{"compound": "Hf3Zr2N5", "space_group": "R-3m", "method": "DFT (r2SCAN)", "mean density of states in a window of roughly ±0.2 eV centred on EF [states/eV per atom]": 0.323}
{"compound": "PdMg3", "space_group": "Pm-3m", "method": "LAK", "mean density of states in a window of roughly ±0.2 eV centred on EF [states/eV per atom]": 0.303, "average electron speed at the Fermi level [10⁵ m/s]": 10.48, "Voigt–Reuss–Hill shear modulus [GPa]": 28.19, "polycrystalline Young's modulus (Hill) [GPa]": 73.52, "C11 [GPa]": 74.38, "C12 [GPa]": 56.47}
{"compound": "hexagonal FeGe", "method": "DFT (r2SCAN)", "mean density of states in a window of roughly ±0.2 eV centred on EF [states/eV per atom]": 0.554, "spin polarization around the Fermi energy [%]": -7.00, "largest local magnetic moment (spin contribution) [μ_B]": 2.132, "observed": "ordered moment 1.6 μB (single crystal, for Fe, 4.2 K, single-crystal neutron diffraction)"}
{"compound": "TaRuIrCo", "space_group": "Pmmm", "method": "DFT (r2SCAN)", "mean density of states in a window of roughly ±0.2 eV centred on EF [states/eV per atom]": 0.761, "average electron speed at the Fermi level [10⁵ m/s]": 4.084}
{"compound": "Si2CGe", "space_group": "P3m1", "system": "+2.4% uniaxial strain along [11-20], other dimensions held", "method": "GFN1-xTB (tight binding)", "mean density of states in a window of roughly ±0.2 eV centred on EF [states/eV per atom]": 0.053, "energy relative to the unstrained structure [meV per atom]": 5.132, "σ (uniaxial, tension positive) [GPa]": 4.109}
{"compound": "CdSnTe2", "space_group": "P-6m2", "method": "rSCAN", "mean density of states in a window of roughly ±0.2 eV centred on EF [states/eV per atom]": 0.239}
{"compound": "TaW2MoN4", "space_group": "P3m1", "system": "+1.2% biaxial strain in the (0001) plane", "method": "DFT (r2SCAN)", "mean density of states in a window of roughly ±0.2 eV centred on EF [states/eV per atom]": 0.683}
{"compound": "RuCoSi2", "space_group": "P21", "system": "-3% biaxial strain in the (001) plane", "method": "DFT (r2SCAN)", "remark": "doubtful: the average over energy may be far from the value at the Fermi level itself, and can even change the other way", "mean density of states in a window of roughly ±0.2 eV centred on EF [states/eV per atom]": 0.117, "spin polarization around the Fermi energy [%]": -3.12}
{"compound": "FeGa2S4", "system": "two-dimensional structure, +0.75% biaxial strain in its plane", "method": "DFT (PBEsol)", "mean density of states in a window of roughly ±0.2 eV centred on EF [states/eV per atom]": 0.591, "spin polarization around the Fermi energy [%]": -46.40, "largest local magnetic moment (spin contribution) [μ_B]": 3.162, "energy relative to the unstrained structure [meV per atom]": 0.538, "avg. in-plane σ2D (tension > 0) [N/m]": 1.097}
{"compound": "NiPt", "space_group": "R-3m", "method": "DFT (PBEsol)", "mean density of states in a window of roughly ±0.2 eV centred on EF [states/eV per atom]": 1.559, "average electron speed at the Fermi level [10⁵ m/s]": 3.175, "spin polarization around the Fermi energy [%]": -69.13, "largest local magnetic moment (spin contribution) [μ_B]": 0.812, "observed": "Ni0.5Pt0.5 (alloy, Fm-3m): ordered moment 0.28 μB (for Ni, magnetic diffuse neutron scattering)"}
{"compound": "4H hexagonal Ag", "system": "+1.5% shear strain between [0001] and [11-20]", "method": "DFT (PBE)", "remark": "doubtful: the differences between the cells may be largely numerical noise or rounding", "mean density of states in a window of roughly ±0.2 eV centred on EF [states/eV per atom]": 0.282}
{"compound": "PtCuAl2", "space_group": "P2/m", "method": "DFT (LDA)", "mean density of states in a window of roughly ±0.2 eV centred on EF [states/eV per atom]": 0.324, "average electron speed at the Fermi level [10⁵ m/s]": 7.366}
{"compound": "Fe3Co4", "space_group": "R-3m", "system": "+2.4% uniaxial strain along [11-20], other dimensions held", "method": "DFT (LDA)", "mean density of states in a window of roughly ±0.2 eV centred on EF [states/eV per atom]": 1.645, "energy relative to the unstrained structure [meV per atom]": 10.49, "σ (uniaxial, tension positive) [GPa]": 13.95}
{"compound": "InSn3", "space_group": "Fm-3m", "system": "+1.6% uniaxial strain along [111]", "method": "DFT (PBEsol)", "mean density of states in a window of roughly ±0.2 eV centred on EF [states/eV per atom]": 0.582, "energy relative to the unstrained structure [meV per atom]": 0.251, "σ (uniaxial, tension positive) [GPa]": -0.180}
{"compound": "ThZn2", "space_group": "P6/mmm", "system": "+1.2% shear strain between [1-100] and [11-20]", "method": "rev-vdW-DF2", "mean density of states in a window of roughly ±0.2 eV centred on EF [states/eV per atom]": 1.110}
{"compound": "Ta2VMn", "space_group": "P2/m", "system": "+2% biaxial strain in the (001) plane", "method": "DFT (PBE)", "mean density of states in a window of roughly ±0.2 eV centred on EF [states/eV per atom]": 1.000, "average electron speed at the Fermi level [10⁵ m/s]": 3.645, "energy relative to the unstrained structure [meV per atom]": 10.30, "average in-plane normal stress (+ tensile, − compressive) [GPa]": 5.555}
{"compound": "Hf3Bi", "space_group": "P63/mmc", "system": "on the lattice of Ti3Bi", "method": "DFT (r2SCAN)", "mean density of states in a window of roughly ±0.2 eV centred on EF [states/eV per atom]": 0.944}
{"compound": "tr3-CaSi2", "method": "DFT (r2SCAN)", "mean density of states in a window of roughly ±0.2 eV centred on EF [states/eV per atom]": 0.190, "average electron speed at the Fermi level [10⁵ m/s]": 4.012}
{"compound": "WVS3Se", "space_group": "P3m1", "method": "PBE+D3(BJ)", "mean density of states in a window of roughly ±0.2 eV centred on EF [states/eV per atom]": 0.342, "spin polarization around the Fermi energy [%]": -45.27, "largest local magnetic moment (spin contribution) [μ_B]": 0.684}
{"compound": "LaFeO3", "space_group": "Pm-3m", "method": "DFT (PBE)", "mean density of states in a window of roughly ±0.2 eV centred on EF [states/eV per atom]": 0.445, "spin polarization around the Fermi energy [%]": -56.05, "largest local magnetic moment (spin contribution) [μ_B]": 2.742, "observed": "LaFeO3 (Pnma): ordered moment 4 μB (for Fe, 290 K, neutron powder diffraction)"}
{"compound": "Ru2FeNi", "space_group": "C2/m", "system": "-2.4% biaxial strain in the (001) plane", "method": "DFT (PBE)", "mean density of states in a window of roughly ±0.2 eV centred on EF [states/eV per atom]": 1.105, "average electron speed at the Fermi level [10⁵ m/s]": 3.602, "spin polarization around the Fermi energy [%]": 2.74, "largest local magnetic moment (spin contribution) [μ_B]": 1.982}
{"compound": "Cu2Cr2PAs", "space_group": "P4mm", "method": "rev-vdW-DF2", "mean density of states in a window of roughly ±0.2 eV centred on EF [states/eV per atom]": 0.488, "spin polarization around the Fermi energy [%]": -1.37, "largest local magnetic moment (spin contribution) [μ_B]": 2.451}
{"compound": "GeFe2O4", "space_group": "I-42m", "method": "DFT (PBE)", "remark": "not the ground state", "mean density of states in a window of roughly ±0.2 eV centred on EF [states/eV per atom]": 0.668, "spin polarization around the Fermi energy [%]": -99.10, "largest local magnetic moment (spin contribution) [μ_B]": 3.327, "observed": "GeFe2O4 (Fd-3m): ordered moment 3 μB (for Fe, give or take 0.1, in a non-coplanar order with six propagation vectors, by neutron diffraction, on a single crystal)"}
{"compound": "TeMoO6", "space_group": "P4/mmm", "system": "at 6 GPa", "method": "MS2", "remark": "doubtful: the average over energy may be far from the value at the Fermi level itself, and can even change the other way", "mean density of states in a window of roughly ±0.2 eV centred on EF [states/eV per atom]": 0.043}
{"compound": "Sr2Hg4CdIn", "space_group": "R-3m", "method": "LAK", "mean density of states in a window of roughly ±0.2 eV centred on EF [states/eV per atom]": 0.400}
{"compound": "C40 VSi2", "space_group": "P6422", "system": "-4.5% uniaxial strain along [11-20], other dimensions held", "method": "DFT (r2SCAN)", "mean density of states in a window of roughly ±0.2 eV centred on EF [states/eV per atom]": 0.549}
{"compound": "half-Heusler LuAuSn", "system": "+1.6% uniaxial strain along [001]", "method": "PW91", "mean density of states in a window of roughly ±0.2 eV centred on EF [states/eV per atom]": 0.080}
{"compound": "NiCuIn", "space_group": "P3m1", "method": "DFT (PBE)", "mean density of states in a window of roughly ±0.2 eV centred on EF [states/eV per atom]": 0.503, "average electron speed at the Fermi level [10⁵ m/s]": 5.826}
{"compound": "Ba2HfTiSe6", "space_group": "P-3m1", "system": "+3% uniaxial strain along [0001]", "method": "DFT (PBEsol)", "mean density of states in a window of roughly ±0.2 eV centred on EF [states/eV per atom]": 0.261, "energy relative to the unstrained structure [meV per atom]": 6.039, "σ (uniaxial, tension positive) [GPa]": 2.519}
{"compound": "Ta2Nb2Si3Ge", "space_group": "Pm", "system": "+1.5% biaxial strain in the (001) plane", "method": "DFT (PBEsol)", "mean density of states in a window of roughly ±0.2 eV centred on EF [states/eV per atom]": 0.453, "energy relative to the unstrained structure [meV per atom]": 3.820, "average in-plane normal stress (+ tensile, − compressive) [GPa]": 2.277}
{"compound": "SnGe2", "space_group": "C2/m", "system": "+3% biaxial strain in the (001) plane", "method": "DFT (LDA)", "mean density of states in a window of roughly ±0.2 eV centred on EF [states/eV per atom]": 0.085}
{"compound": "Ru2CTe", "space_group": "Pmn21", "system": "+1.6% biaxial strain in the (001) plane", "method": "DFT (PBE)", "mean density of states in a window of roughly ±0.2 eV centred on EF [states/eV per atom]": 0.616, "energy relative to the unstrained structure [meV per atom]": 4.997, "average in-plane normal stress (+ tensile, − compressive) [GPa]": 2.939}